According to PBEsol, Cu3Au-type Pt3In (-1.5% biaxial strain in (001), no Poisson relaxation) has a mean distance to the nearest neighbour of 2.781 Å, a shortest distance from In to its first shell of neighbours of 2.781 Å and a longest distance from In to its first shell of neighbours of 2.802 Å. According to SCAN, CdZnS2 in P-4m2, #115 (biaxially strained by -2.4% in the (001) plane) has a volume of 21.6 Å³ per atom. At the PBEsol level, In3GaN4 in R-3m, #166 (remark: doubtful) shows a hole mass (harmonic mean over directions) of 0.600 m_e. At the PBEsol level, TiTaCu2 in P-6m2, #187 (remark: without LO-TO splitting) shows a highest zone-center phonon frequency of 246 cm⁻¹. According to GFN1-xTB (tight binding), ε-Ti2N (biaxially strained by +2.4% in the (001) plane) has a volume of 12.7 Å³ per atom. In the lab, unstrained Ti2N (P42/mnm) shows a volume of 12.37 Å³/atom (diffraction). At the PBEsol level, Heusler ScPd2Al in Fm-3m shows a computed band gap of 0.00 eV. According to r2SCAN, L12 HfRh3 has a volume of 15.0 Å³ per atom. Experiment gives it a volume of 14.96 Å³/atom (diffraction). According to WC, Y3MgTl2 in P-3m1, #164 has a formation energy of -0.39 eV per atom. At the WC level, YPt2 in Fd-3m, #227 shows a density of states within about 0.2 eV of the Fermi level of 0.566 states/eV per atom. According to MACE-MPA-0 (machine-learned potential), TaNbP2 in P4/mmm, #123 has a shear modulus (Hill average) of 86.43 GPa, a Young's modulus (Hill average) of 223.0 GPa, an elastic constant C11 of 287.7 GPa, an elastic constant C12 of 200.5 GPa, an elastic constant C13 of 39.33 GPa and an elastic constant C33 of 458.4 GPa. At the PBEsol on HSE06 bands with spin–orbit coupling level, YScGaN3 in P3m1, #156 shows a hole mobility at 300 K (in the basal plane) of 64.78 cm²/(V s), a hole mobility at 300 K (along c) of 319.3 cm²/(V s), a hole mobility at 300 K (in the strained plane, on average) of 64.78 cm²/(V s) and a hole mobility at 300 K (normal to the strained plane) of 319.3 cm²/(V s). At the r2SCAN level, AlB2-type NbB2 in P6/mmm, #191 (under uniaxial strain of -2% in the [11-20] direction) shows a volume of 9.1 Å³ per atom.